crystal, symmetry, case, functional, remark, result, lab value
AgCuZnSnSe4, C2, C2 order, hybrid DFT (HSE06), -, E_form -0.50 eV/atom, -
Na₂IrF₆, "P-31m, no. 162", under 7.5 GPa, hybrid DFT (HSE06), -, atomic volume 12.0 A^3/atom, -
Mg4CdSnS6, P2/m, -, DFT-PBEsol, -, static εr 27.9, -
Mn₃Si, "Pm-3n, no. 223", -, HISS, doubtful; without LO-TO splitting, maximum zone-center phonon frequency (no LO-TO splitting) 367 cm⁻¹, -
Cd₂CrAl₃O₈, "R-3m, no. 166", -, DFT (r2SCAN), doubtful, hole effective mass (harmonic mean over directions) 8.281 m0, -
Mg2GaAl3O8, R3m, "+2.4% biaxial strain in the (10-10) plane, other dimensions held", DFT-PBEsol, -, computed energy gap 2.95 eV, -
Cs₄Sr₂Cl₄IBr₃, "Amm2, no. 38", -, DFT-PBEsol, doubtful, hole effective mass (harmonic mean over directions) 1.923 m0, -
MnIrZn₄, "C2/m, no. 12", -, SevenNet-0 (machine-learned potential), -, atomic volume 13.7 A^3/atom, -
SnC2O4, C2/c, -1% biaxial strain in the (001) plane, hybrid DFT (HSE06), -, computed energy gap 3.72 eV, -
YbGa₂P₂, "P-3m1, no. 164", -, MACE-MPA-0 (machine-learned potential), -, atomic volume 20.4 A^3/atom, -
InAlWO6, P-31c, -1.2% biaxial strain in the (11-20) plane, hybrid DFT (HSE06), -, computed energy gap 4.03 eV, -
TiWAl₆, "C2/m, no. 12", -, DFT-PBEsol, -, atomic volume 15.1 A^3/atom, -
In₃Al₂BP₆, "P3m1, no. 156", -, r2SCAN0, -, computed energy gap 1.40 eV, -
I-Cu₂WS₄, -, -, r2SCAN-L, -, computed energy gap 1.56 eV, "band gap 2.1 eV (powder, diffuse reflectance)"
HfNi3Si4, Pm, -, r2SCAN-L, -, atomic volume 13.7 A^3/atom, -
Fe₄Ni₃Mn, "Pmmm, no. 47", -, PET-OMat-S (machine-learned potential), without LO-TO splitting, maximum zone-center phonon frequency (no LO-TO splitting) 283 cm⁻¹, -